First-principles data

[DFT-PBEsol] In₆N₃PAs₂ (space group P31m), pressurized to 2 GPa: lowest optical phonon at the zone centre (negative if imaginary) = 46.97 cm⁻¹
[DFT-HSE06] Rh₂PtNiAl₄ (space group R3̄m), sheared by +4.5% between the [11̄00] and [0001] axes: density of states within about 0.2 eV of the Fermi level = 0.290 states/eV per atom, energy relative to the unstrained cell = -5.921 meV/atom, shear stress = -0.960 GPa
[DFT-r2SCAN] KBrCl2 (space group P63/mmc) (remark: without LO-TO splitting): top optical phonon = 301 cm⁻¹
[DFT-r2SCAN] VAlB (space group Cmcm): electron-phonon coupling constant λ = 0.345, electrons' mean free path at 300 K = 7.305 nm
[rSCAN] molybdenum (space group Fd3̄m): volume = 16.2 Å³ per atom [measured: Mo (Im-3m): volume = 15.57 Å³/atom (diffraction)]
[DFT (LDA)] Sc₂GaSi₂ (space group P4/mbm): density of states within about 0.2 eV of the Fermi level = 0.326 states/eV per atom
[DFT-PBEsol] V₃Mn₆AlGa₂ (space group Immm) (remark: doubtful): energy of mixing from VMn2Ga and VMn2Al in the Fm-3m structure = -1.411 meV/atom, Poisson's ratio (Hill average) = 0.295, longitudinal speed of sound in a polycrystal = 6.755 km/s, transverse speed of sound in a polycrystal = 3.641 km/s, elastic Debye temperature = 531.6 K
[DFT-HSE06] Be₃Zn₂O₅ (space group R3m): calculated smallest direct gap = 3.238 eV [measured: Be0.6Zn0.4O (alloy, wurtzite, P63mc): band gap = 5.01 eV]
[M06-SX] BeMgZn2S4 (space group P-42m) (remark: doubtful: it includes the strain energy of another functional's geometry): energy of mixing from BeZn3S4 and BeMg3S4 in the P-43m structure = 5.689 meV/atom
[HSE03+SOC] ZrTiAg2Cu2In2 (space group P-4m2), on the lattice of ZrTiPd2Cu2In2: calculated band gap = 0.00 eV
[Stillinger-Weber (force field)] Hg₄ZnS₂Te₃ (space group R3m): lowest optical phonon at the zone centre (negative if imaginary) = 24.50 cm⁻¹
[DFT-HSE06] CaPdO₃ (space group R3̄): calculated smallest direct gap = 3.125 eV
[WC] Ba₄SbAs (space group Cmcm) (remark: doubtful: it includes the strain energy of another functional's geometry): energy of formation = -0.95 eV per atom
[DFT-PBEsol] MgGa₂GeN₄ (space group I4̄2m): volume = 11.5 Å³ per atom
[DFT-r2SCAN] Cr₃FeAl₄ (space group P4/mmm) (remark: not the ground state): volume = 13.6 Å³ per atom
[DFT-PBEsol] CuHg₂GaTe₃S (space group Cm), (001) plane strained biaxially by +2.4%: lowest optical phonon at the zone centre (negative if imaginary) = 34.41 cm⁻¹
[rev-vdW-DF2] K2Li2SnSe4 (space group C2/m): calculated band gap = 0.16 eV
[DFT-PBEsol] Ni₃Sn (space group P6₃/mmc), +1.6% equibiaxial strain in (0001), other strain components zero (remark: without LO-TO splitting): top optical phonon = 263 cm⁻¹
[DFT-HSE06] Zn₂SnSiP₄ (space group I4̄): volume = 20.9 Å³ per atom
[DFT (LDA)] Ir₇In (space group Fm3̄m): volume = 14.4 Å³ per atom
[DFT-PBEsol] Cu₂ScAlO₄ (space group R3̄m), (1,1) superlattice: shear modulus (Hill average) = 56.56 GPa, Young's modulus (Hill average) = 151.8 GPa, elastic constant C11 = 231.0 GPa, elastic constant C12 = 79.31 GPa, elastic constant C13 = 108.2 GPa, elastic constant C33 = 476.2 GPa
[DFT-PBEsol] NaLiSrBr₄ (space group Cm), pressurized to 2 GPa (remark: without LO-TO splitting): top optical phonon = 266 cm⁻¹
[vdW-DF] RbTlPdF₃Br (space group Pm), (001) plane strained biaxially by -1%: energy relative to the unstrained cell = 0.620 meV/atom, mean in-plane stress, positive in tension = -0.415 GPa
[DFT-PBEsol] Ga₄Se₃S₂ (space group C2/m): volume = 19.8 Å³ per atom